Computed values

Formula	Symmetry	Case	Theory	Remark	Result	lab value
orthorhombic Co1 Mo1 Pt2	#63	-	SOGGA11	-	mean density of states in a window of roughly ±0.4 eV centred on EF 1.063 states/eV per atom; spin polarization P close to the Fermi level -14.70 %; maximum spin magnetic moment on a single atom 0.641 μ_B	-
Pt2Mo-type MoNi2	Immm	-	HSE12s	-	mean density of states in a window of roughly ±0.4 eV centred on EF 0.454 states/eV per atom	-
ScCu2	Imma	-	r2SCAN	-	mean density of states in a window of roughly ±0.4 eV centred on EF 0.643 states/eV per atom	-
orthorhombic Ru1 Ta5	#65	-	MS-PBEl	-	mean density of states in a window of roughly ±0.4 eV centred on EF 0.770 states/eV per atom	-
rhombohedral niobium disulfide	#160	-	HSE06+D3(BJ)	-	mean density of states in a window of roughly ±0.4 eV centred on EF 0.458 states/eV per atom	-
hexagonal scandium antimonide	#194	-	LAK	-	mean density of states in a window of roughly ±0.4 eV centred on EF 0.195 states/eV per atom	-
TaZrInAl	P4mm	-	PBEsol	-	mean density of states in a window of roughly ±0.4 eV centred on EF 0.527 states/eV per atom	-
Fe2NiGa	F-43m	-	WC	-	mean density of states in a window of roughly ±0.4 eV centred on EF 0.679 states/eV per atom; spin polarization P close to the Fermi level -23.16 %; maximum spin magnetic moment on a single atom 2.573 μ_B	-
orthorhombic Co3 Fe1 Ga2	#65	-	SCAN+rVV10	-	mean density of states in a window of roughly ±0.4 eV centred on EF 0.497 states/eV per atom; spin polarization P close to the Fermi level -15.77 %; maximum spin magnetic moment on a single atom 2.974 μ_B	-
hexagonal Sb1 Sn1 Ti4	#187	1 + 1 superlattice	r2SCAN	-	mean density of states in a window of roughly ±0.4 eV centred on EF 0.966 states/eV per atom	-
rhombohedral Ir3 Ni2	#166	-	r2SCAN	-	mean density of states in a window of roughly ±0.4 eV centred on EF 1.154 states/eV per atom; spin polarization P close to the Fermi level -18.85 %; maximum spin magnetic moment on a single atom 0.619 μ_B	-
hexagonal Nb1 S4 Ta1	#187	3 + 3 superlattice	HSE06+D3(BJ)	-	mean density of states in a window of roughly ±0.4 eV centred on EF 0.565 states/eV per atom	-
tetragonal americium oxybromide	#129	-	TM	doubtful	mean density of states in a window of roughly ±0.4 eV centred on EF 1.325 states/eV per atom; spin polarization P close to the Fermi level 100 %	-
orthorhombic Cu1 Nb1 Ni1	#74	1 + 1 superlattice	LDA	-	mean density of states in a window of roughly ±0.4 eV centred on EF 1.340 states/eV per atom	-
tetragonal La1 P1 Pd2 Sb1	#129	-	LDA	-	mean density of states in a window of roughly ±0.4 eV centred on EF 0.396 states/eV per atom	-
hexagonal Au1 Ce1 Ge1	#186	-	TM	-	mean density of states in a window of roughly ±0.4 eV centred on EF 1.303 states/eV per atom; spin polarization P close to the Fermi level 70.55 %; maximum spin magnetic moment on a single atom 0.892 μ_B	ordered moment = 1.1 μB (for Ce, neutron powder diffraction)
W2BC2	Imm2	-	optPBE-vdW	-	mean density of states in a window of roughly ±0.4 eV centred on EF 0.459 states/eV per atom	-
WAs	Pnma	-	rSCAN	-	mean density of states in a window of roughly ±0.4 eV centred on EF 0.483 states/eV per atom	-
orthorhombic Ba2 Pt1 Sr3	#71	-	PBEsol	-	mean density of states in a window of roughly ±0.4 eV centred on EF 1.010 states/eV per atom	-
tetragonal dichromium carbide	#140	-	HSE06	-	mean density of states in a window of roughly ±0.4 eV centred on EF 0.518 states/eV per atom	-
rhombohedral Ag1 Cu1	#166	-	rSCAN	-	mean density of states in a window of roughly ±0.4 eV centred on EF 0.273 states/eV per atom	-
A15 Mo3Pt	Pm-3n	-	v2-sregTM	-	mean density of states in a window of roughly ±0.4 eV centred on EF 0.970 states/eV per atom	-
W2Co5Ir5	Pmmm	1 + 1 superlattice	LDA	-	mean density of states in a window of roughly ±0.4 eV centred on EF 1.065 states/eV per atom; maximum spin magnetic moment on a single atom 0.000 μ_B	-
TaTi	P4/nmm	4 + 4 superlattice	WC	-	mean density of states in a window of roughly ±0.4 eV centred on EF 1.750 states/eV per atom	-